Simulation summary

B1 rubidium chloride(0 0 1) slab, 16.7 Å slab; DFT-LDA; theoretical smallest valence-to-conduction band gap at the same k-point: 4.502 eV; vs experiment: bulk RbCl (Fm-3m): band gap = 8.3 eV
monoclinic ZrO2 (P21/c), (010) surface, 7.9 Å film; DFT (PBE); E_vac − E_CBM: 1.7 eV; vs experiment: ZrO2 (phase not stated): electron affinity = 2.4 eV
wurtzite gallium monophosphide(10-10) slab (P6_3mc), 10.1 Å slab; DFT (PBE); theoretical bandgap: 1.5 eV; vs experiment: GaP (wurtzite, P63mc): band gap = 2.13 eV (nanostructure, 4 K)
tetragonal hafnium zirconate (HfZrO4) (I4_1/a); DFT (PBEsol); crystallographic density Dx: 8.380 g/cm³; mean nearest-neighbour distance: 2.064 Å; length of lattice vector a: 5.057 Å; length of lattice vector c: 10.34 Å; avg. distance from Zr to its 4 NNs: 2.073 Å; avg. distance from Hf to its 4 NNs: 2.062 Å